Computed values

Formula  Symmetry  System  experiment  Method  Remark  Result
gaseous AlCl2(Me-amd)  -  name: dichloro(N,N'-dimethylacetamidinato)aluminium  -  ωB97M-V//ωB97X-D3(BJ)  -  positive-ion energy change on relaxing from the neutral's geometry -0.30 eV
(Mg, Ti)-codoped w-Al₀.₆₇Sc₀.₃₃N with Mg on 2.08% and Ti on 2.08% of cation sites  -  relaxed lattice parameters and positions (zero stress), one Al₃₀Sc₁₆TiMgN₄₈ SQS, no configurational averaging  -  DFT-r2SCAN  the same calculation in r2SCAN+rVV10 missed its lab check  thickness coupling coefficient kt² 21.0 %
amorphous SiO₂ surface with an OH density of 4.1 nm⁻²  -  inhibitor layer of bis(dimethylamino)dimethylsilane (bound by SiMe2(NMe2)2 + H* → SiC4H12N* + C2H7N), in-plane cell area 1.45 nm²  -  ωB97M-V//r2SCAN+rVV10  r2SCAN+rVV10 missed its lab check on layers' densities and losses; one patch of a glass that a learned potential made; the slab has a lower form  maximum coverage before sites run out or added molecules gain over 0.7 eV less than the first 2.1 molecules per nm²
the gas-phase addition RuO4 + SiH4 → RuO2(SiH3O)(OH)  -  -  -  ωB97X-D3(BJ)  -  change in entropy from reactants to products at 298 K and 1 bar -103.1 J/(mol K); zero-point energy difference (products minus reactants) 15.9 kJ/mol
amorphous indium gallium zinc oxide (In:Ga:Zn = 3:1:1 in atomic ratio) with interstitial hydrogen  -  168-atom supercell, sample 7  -  DD-PBE0  a learned potential made the glass; not checked against measurements  conduction band minimum minus the (+1/-1) transition level from the lowest formation energy over sites in each charge state (only the hydride included for -1) -0.83 eV; energy separation EC − ET for the +1/-1 transition between the lowest-energy sites of the two charge states -0.48 eV
H abstraction from adsorbed 1,3-CHD by the Ir(211) surface to form cyclo[CH₂CHCHCHCHCH]* and H*  -  chd: 1,3-cyclohexadiene  -  RPBE//rev-vdW-DF2  not checked against measurements  reaction energy relative to isolated adsorbed species, without coadsorbate interactions -0.27 eV
IrSi  Pnma  one N atom captured by the Ir monovacancy, 3 Si and 1 Ir around the nitrogen atom  -  r2SCAN+rVV10 on rescaled r2SCAN geometries  not checked against measurements  interstitial N–vacancy binding energy without zero-point correction (positive = attractive) 1.76 eV; N–vacancy binding energy (relative to interstitial N, positive for attraction, with r2SCAN ZPE correction) 1.77 eV
hydroxylated monoclinic HfO₂(1̄11) surface (2.3 terminal OH/nm², 2.3 bridging OH/nm²)  -  C atom (in C3H5O2; bonded to 2 O and C) of reacted EtCOOH (split into C3H5O2 (on Hf) and H (on O)), 0.76 nm⁻² coverage  -  PBEsol ΔSCF on r2SCAN+rVV10 geometries  not checked against measurements; other products may be lower; less sure, as electrons probably drifted into a level that the hole pulls down  core-level C 1s binding-energy shift (relative to C bonded to 2 O and C in gaseous EtCOOH) -1.29 eV
InGaZnO₄ in the R3m structure with 25% Sc occupancy of the In positions (dopant density 3.1×10²¹ cm⁻³)  -  Ga and Zn ordered into separate layers, periodic impurities in the neutral charge state, lattice vectors from r2SCAN before doping, SOC off  -  HSE06 on r2SCAN geometries  not checked against measurements  electron–dopant scattering potential (rms matrix element × cell volume) for states 1.12 Å⁻¹ apart and 2.69 eV from the band edge 5 eV Å³
ZB AsGa  -  arsenic-site chlorine, charge 0, atom: Ga with 3 As at 2.40 to 2.44 Å and 1 Cl at 2.41 Å, 2.4 Å from the defect  -  HSE06 ΔSCF on r2SCAN geometries  such values missed their lab check, which had only other elements; one k-point can split like atoms by about 0.3 eV  ΔEB(Ga 2p) relative to the perfect crystal 0.51 eV
O-site F dopant in amorphous InGaZnO (In/Ga/Zn = 2/2/1)  -  O site originally coordinated by two Ga (1.83, 1.87 Å) and one In (2.19 Å), Fermi level at the CBM, referenced to ½F₂ and ½O₂  -  DFT-r2SCAN  a learned potential made the glass; not checked against measurements; one site in one model; in a larger cell the conduction band may take its electrons  energy required to form the defect in charge state -1 0.62 eV
gaseous Zn(O2CH)  -  name: (formato)zinc  -  binary-encounter-Bethe (BEB) theory on Hartree-Fock orbitals with an ωB97M-V threshold  not checked against measurements  maximum total ionisation cross section by electron impact 7.12 Å²; incident electron energy at maximum ionization cross section 95 eV
amorphous phase of TiO₂  -  reaction Ti-O + NH3 → Ti-NH2 + H-O of one molecule with one Ti-O bond, one site chosen for a low-lying TS, d(Ti–O) = 1.78 Å, ∠Ti–O–Ti = 131°, 5 O on the attacked Ti, 2 Ti on the leaving O  -  PBE0-D3(BJ) on r2SCAN+rVV10 geometries  a learned potential made the glass  calculated band gap at Γ of the host cell before the molecule is added 4.96 eV; calculated band gap Eg of the simulation cell (Γ point, pre-reactive complex) 4.94 eV
bare Mo(110) surface  -  reaction C6H17N2Si* + H2 → SiMe2(NMe2)2 + H* at a full inhibitor layer of bis(dimethylamino)dimethylsilane (bound by SiMe2(NMe2)2 → SiC6H17N2* + ½ H2; 2.0 per nm²), in-plane cell area 1.54 nm²  -  r2SCAN+rVV10  -  lower limit on the imaginary-mode wavenumber at the TS 983 cm^-1; zero-point correction to the activation energy measured from the separated reactants 0.10 eV
diamond cubic Si  Fd3̄m  substitutional cobalt, total magnetization (μB): 1 for q = 0, 2 for q = -1  -  DFT-HSE06  may be a broken-symmetry spin state; such barriers missed their lab check, and real ones can be far lower  Marcus electron-capture barrier, q = 0 0.46 eV; Marcus barrier for hole capture in charge state -1 0.38 eV
gaseous IrF3Cl  -  name: chlorotrifluoroiridium  -  CCSD(T)//ωB97X-D3(BJ)  not checked against measurements  vertical ionization potential 11.91 eV; vertical electron affinity EA_v 4.20 eV; EA_ad 4.45 eV; vertical detachment energy of the anion 4.68 eV
Ga(NMe2)3 adsorbed on amorphous InGaZnO4 with 6.9 OH per nm²  -  molecularly adsorbed at 0.86 per nm²  -  rev-vdW-DF2//r2SCAN+rVV10  not checked against measurements; one small patch, and a learned potential made the glass; counts from the monomer, though the vapour can be largely dimers; the surface is metastable, as it has a lower form; a bond of the surface opens  Ead (negative values indicate attraction to the surface) -2.58 eV
an N dangling bond (backed by three Ga) near the interface of Si3N4 on the polar faces of GaN  -  0.8 Å into the GaN from interface 2, the N face, (000-1), of GaN against Si3N4, total charge 0, reaction: N-H + H′2 → N-H′ + HH′  -  HISS  one path at one site in one model; an end point may not be fully relaxed; not checked against measurements  relative energy of the final state (zero = neutral passivated site alone + H₂ gas) 0.34 eV
CoAl  Pm-3m  in tension along [111], other stresses relaxed  -  DFT-PBEsol  -  true axial stress σt under 30% tensile strain 29.1 GPa; true axial stress σt under 32.5% tensile strain 28.5 GPa
Ca-doped polar orthorhombic Hf₀.₅Zr₀.₅O₂ (Pca2₁) with Ca on 3.12% of cation sites and charge-compensating vacancies on 1.56% of O sites  -  Zr₁₆Hf₁₅CaO₆₃ SQS (one configuration), (111) film strained biaxially by -1%, collective polarization reversal with role reversal of polar and spacer layers  -  HSE06 on r2SCAN+rVV10 geometries  not checked against measurements  ferroelectric switching barrier 49.3 meV per formula unit
amorphous Al2O3 with 7.2 OH per nm²  -  Cl atom (bonded to In, and to Al of the surface) of intact adsorbed InCl3, coverage 0.90 per nm²  -  r2SCAN ΔSCF on r2SCAN+rVV10 geometries  not checked against measurements; one small patch, and a learned potential made the glass; the surface is metastable, as it has a lower form; a bond of the surface opens  ΔEB(Cl 2p3/2) relative to In-bonded Cl in InCl₃ gas -2.34 eV; Cl 2p3/2 BE shift, initial-state part (reference: Cl bonded to In in gas-phase InCl₃) -1.51 eV; final-state effect on the Cl 2p3/2 core-electron binding energy shift from Cl bonded to In in gaseous InCl₃ -0.83 eV
C₂LaNi  Amm2  axes labelled in order of increasing length, a to c  -  r2SCAN + Boltzmann transport with electron-phonon scattering  this method missed its lab check; the phonons aren't converged  ρa(295 K), phonon-limited 71.3 μΩ·cm; phonon-limited electrical resistivity along b at 295 K 93.3 μΩ·cm; electrical resistivity due to phonon scattering at 295 K, current along c 118 μΩ·cm; phonon-limited electrical resistivity at 295 K from the direction-averaged conductivity 90.3 μΩ·cm; electron mean free path λ at 295 K, from the ρλ product and the phonon-limited resistivity 1.90 nm
ScAuGe  P63mc  -  a = 4.308, c = 6.846 Å (diffraction)  DFT-r2SCAN  -  a 4.324 Å; lattice constant c 6.913 Å
non-crystalline In–Ga–Zn oxide with [In]:[Ga]:[Zn] = 1:2:1  -  O atom (neighbours Ga at 1.79 Å (which has 4 O), In at 2.10 Å (5 O), In at 2.20 Å (6 O)), melt-quench model no. 1, without defects, 1 eV smearing, energy calibration from the experimental ZnO peak position  -  LAK with a full core hole on r2SCAN geometries  such values missed their lab check; a learned potential made the glass  leading-edge position of the O K-edge XAS at σ_abs = 0.25 Mb 531.30 eV; center of mass of the O K-edge XAS spectrum between 528 and 548 eV 538.74 eV; O K-edge XANES peak energy (peak 1 of 2) 534.1 eV; O K-edge XAS peak position (peak 2 of 2) 540.0 eV